DFT results

Crystal	Space group	Case	experiment	Functional	Result
cubic ScIr3B	Pm-3m	-	-	Meep, on r2SCAN+rVV10	wire-grid PER at 365 nm 45.7 dB; TM transmittance of the wire-grid polarizer at 365 nm 61 %
Zn6Mn5Ge3N14	P3	double counting: following, bands: r2scan, kelvin: 600, wavelength: 5000	-	r2SCAN+DMFT at 600 K with no U on the anions	PM-phase bandgap Eg in the DMFT calculation of optical spectra 0.0 eV; DMFT-calculated reflectivity R at λ = 5000 nm 66 %; DMFT absorption coefficient at 5000 nm 12.1 per μm; optical spectral weight ratio SW_DMFT/SW_band (0.5 eV cutoff) 64 %; solar absorptivity of the planar metal surface from dynamical mean-field theory 70 %; DMFT luminous transmittance of a 10 nm thick metallic film 61 %
orthorhombic PrWN3	Pna21	-	-	r2SCANh, of the electrons alone, at long wavelengths	Δn 0.341; refraction index 3.232
tetragonal LiLuMo2O8	I-4	-	-	hybrid DFT (HSE06)	formation energy -2.4 eV atom⁻¹
BiTaO4	P-1	-	band gap = 2.77 eV (powder, UV-visible diffuse reflectance); BiTaO4 (phase not stated): density = 9.149 g/cm³ (from XRD lattice parameters)	hybrid DFT (HSE06)	calculated smallest valence-to-conduction band separation at the same k-point 4.27 eV; calculated band gap in the presence of spin-orbit coupling 3.84 eV; ρ 9.19 g/cm³; energy relative to competing phases 13 meV atom⁻¹
tetragonal Cs8AlO4	I4/mcm	-	-	DFT (r2SCAN)	maximum on-site magnetic moment 0.01 Bohr magnetons; saturation magnetic polarisation Js 0.01 T; absolute spin polarisation at the Fermi level 10 %
Th2S3-type Ti2O3	Pnma	-	bulk modulus = 258.3 GPa (powder, synchrotron X-ray diffraction under pressure)	DFT (r2SCAN)	bulk modulus 259 GPa
rhombohedral ScTi4B6C2	R-3m	-	-	DFT (r2SCAN)	ρ 4.44 g/cm³; energy relative to competing phases 3 meV atom⁻¹; crystal binding energy relative to isolated atoms 6.80 eV atom⁻¹; density of states at the Fermi level 0.17 per eV per atom
triclinic PbSe4	P1	-	-	r2SCAN+rVV10	bulk modulus 21 GPa
rhombohedral Sn2SbSe	R-3m	-	-	r2SCAN+rVV10	shear modulus μ 15 GPa; E-modulus 42 GPa
Mg2HfZr3N6	C2	-	-	DFT (r2SCAN)	net magnetic moment μ 0.0 μ_B/atom
tetragonal NaAg3Zn2Si2Se8	P-4	-	-	DFT (r2SCAN)	ρ 4.94 g/cm³; crystal binding energy relative to isolated atoms 3.23 eV atom⁻¹